Computed values

According to HSE06, monoclinic Sc4SiGe3 in No. 8 has a theoretical band gap of 0.00 eV.
At the HISS level, rhombohedral Y3Sc3Al2N8 in No. 160 (-0.75% [1-100] uniaxial strain) shows a theoretical band gap of 1.58 eV.
According to rSCAN, Y5Ge3 in P63/mcm (at 6 GPa) has a theoretical band gap of 0.00 eV. Experiment gives Y5Ge3 (P63/mcm) at ambient pressure a band gap of 0 eV (metallic, no gap).
According to HSE06, monoclinic Al3In2P2Sb3 in No. 8 has a theoretical band gap of 1.49 eV.
According to r2SCAN, rhombohedral MgHf2N in No. 166 (input structure in space group R-3m) has a theoretical band gap of 0.00 eV.
According to rVV10, C10H7Sb3 in P-1 has a theoretical band gap of 0.69 eV.
At the GLLB-SC level, monoclinic N (elemental nitrogen) in No. 15 (external pressure of 6 GPa) shows a theoretical band gap of 10.14 eV. When N2 (Pa-3) is measured, the optical gap is 8.5 eV (film, 6 K, VUV absorption).
At the AM05 level, Al6N5As in R3 (+0.5% biaxial strain in the (0001) plane) shows a theoretical band gap of 2.12 eV.
According to WC, Mg2HgO3 in P2/m (on the lattice of Mg2CdO3) has a theoretical band gap of 0.00 eV.
According to HSE06, Li2SnS2Se in Cmc21 has a theoretical band gap of 3.17 eV.
At the r2SCAN+D3(BJ) level, hexagonal TiTe2 (titanium(IV) telluride) in No. 186 (lattice fixed to that of ZrTe2) shows a theoretical band gap of 0.00 eV. Measurements on unstrained TiTe2 (P-3m1) find a band gap of 0 eV (metallic, no gap).
According to SCAN+rVV10, triclinic ZnGa2S2TeSe in No. 1 (-0.8% [001] uniaxial strain) has a theoretical band gap of 1.84 eV.
According to rev-vdW-DF2, trigonal Sn3Se4Te2 in No. 156 (external pressure of 3 GPa) has a theoretical band gap of 0.00 eV.
According to MS2, trigonal TiMoTaC3 in No. 156 (external pressure of 8 GPa) has a theoretical band gap of 0.00 eV.
According to r2SCAN, monoclinic Ag5Cu2Au in No. 6 has a theoretical band gap of 0.00 eV.
At the HSE03 level, trigonal Hf4WSe6Te4 in No. 156 shows a theoretical band gap of 0.00 eV.